| Formula | Space group | System | Method | Remark | Highest zone-center phonon [cm⁻¹] | expt. |
|---|---|---|---|---|---|---|
| mercury zinc telluride HgZn3Te4 | Cm | - | MACE-MPA-0 (machine-learned potential) | without LO-TO splitting | 164 | - |
| VZn2Al intermetallic | P4/mmm | biaxial ε∥ = -3%, (100) plane | PET-MAD-S 1.6 (machine-learned potential) | without LO-TO splitting | 369 | - |
| Pb2MgS2Se | P-3m1 | - | DFT-PBE | without LO-TO splitting | 242 | - |
| cubic ZnS | - | (111) biaxial strain, ε∥ = +2%, ε⊥ = 0 | PET-OMAD-S+D3(BJ) (machine-learned potential) | without LO-TO splitting | 276 | unstrained ZnS (F-43m): highest zone-centre phonon 276.9 cm⁻¹ (inelastic neutron scattering at room temperature) |
| scandium tantalum oxide ScTaO4 | Cmc2_1 | - | SevenNet-l3i5 (machine-learned potential) | without LO-TO splitting | 957 | - |
| BaPbGe2O6 | P4/mmm | - | SevenNet-0 (machine-learned potential) | without LO-TO splitting | 591 | - |
| barium strontium ruthenium oxide BaSrRu2O6 | Amm2 | - | SevenNet-0 (machine-learned potential) | without LO-TO splitting | 460 | - |
| niobium tungsten chromium silicide NbWCrSi6 | I4mm | - | PET-OMat-S (machine-learned potential) | without LO-TO splitting | 452 | - |